First-principles data

1. ordered W₀.₇₅Mo₀.₂₅Si₂ in C2/m, monoclinic, at 2 GPa: SCAN theoretical E_gap 0.00 eV
2. thallium(I) metaphosphate (TlPO₃) in P-42₁c, tetragonal: PBE0@PBE theoretical E_gap 5.18 eV
3. ordered W₀.₅Mo₀.₅O₃ in Cmcm, orthorhombic, Cmcm-type order, 67% pairs of dissimilar atoms: PBEsol theoretical E_gap 0.00 eV
4. Al4AsP3 in P-43m, -0.75% biaxial strain in the (111) plane: PBE theoretical E_gap 1.25 eV
5. BiSbTe3 in R3m: PBE+D3 (remark: doubtful: the gap is so narrow that the bands may be crossed or inverted) theoretical E_gap 0.08 eV
6. Mg₃STe₂ in P3m1, trigonal: GLLB-SC theoretical E_gap 3.65 eV
7. Hg₃S₂Te in P3m1, trigonal: HSE06 theoretical E_gap 0.00 eV
8. SnGeSe4 in P-3m1: r²SCAN+D3(BJ) theoretical E_gap 0.26 eV
9. ordered GeS₀.₅Se₀.₅ in R-3m, rhombohedral, at 1 GPa: HSE06 (remark: doubtful: the step to a band edge, which was taken from another method's bands, may not hold here) theoretical E_gap 0.00 eV [measured: GeS0.5Se0.5 (alloy, Pnma) at ambient pressure: band gap 1.28 eV (optical absorption)]
10. PbSnSSe in Pmm2, orthorhombic, shear strain of +4.5% between the [010] and [100] directions: PBEsol theoretical E_gap 0.00 eV
11. InGaP2 in P3m1, -4.5% biaxial strain in the (0001) plane: PBE theoretical E_gap 0.69 eV [measured: unstrained In0.5Ga0.5P (alloy): band gap 1.99 eV (13 K, direct)]
12. TiSi₂O₆ in C222, orthorhombic, lattice fixed to that of GeSi₂O₆: PBEsol theoretical E_gap 4.52 eV
13. MnS in Cmc21: PBEsol theoretical E_gap 1.15 eV
14. Be2C in Fm-3m, +0.8% biaxial strain in the (110) plane: r²SCAN theoretical E_gap 1.37 eV
15. LiPZr₂O₆ in P4/mmm, tetragonal: AM05 (remark: doubtful: the gap is so narrow that the bands may be crossed or inverted) theoretical E_gap 0.08 eV
16. ordered Y₂Hf₀.₅Zr₀.₅O₅ in Amm2, orthorhombic: PBE theoretical E_gap 4.33 eV
17. WTiNb₂O₈ in Pm, monoclinic, -1% uniaxial deformation along [001]: WC theoretical E_gap 0.00 eV
18. silicon(IV) oxide (SiO₂) in P6₅22, hexagonal, +1.5% uniaxial deformation along [0001]: HSE06 theoretical E_gap 7.34 eV [measured: unstrained SiO2 (phase not stated): band gap 9.0 eV (indirect)]
19. antifluorite dipotassium telluride, at 1 GPa: r²SCAN theoretical E_gap 2.73 eV
20. Cd₂MgSeTe₂ in P3m1, trigonal: PBE0@PBE theoretical E_gap 1.86 eV
21. Y2SSe2 in P-6m2: HSE06@PBE theoretical E_gap 1.86 eV
22. Cd2SSe in P-4m2, -3.6% biaxial strain in the (001) plane: PBEsol theoretical E_gap 0.54 eV
23. ZrPCl in P3m1, +1.6% biaxial strain in the (0001) plane: GW (G₀W₀@PBE) theoretical E_gap 2.46 eV
24. niobium(IV) selenide (NbSe₂), two-dimensional structure, in-plane εxx = εyy = -1.2%: PBEsol theoretical E_gap 0.00 eV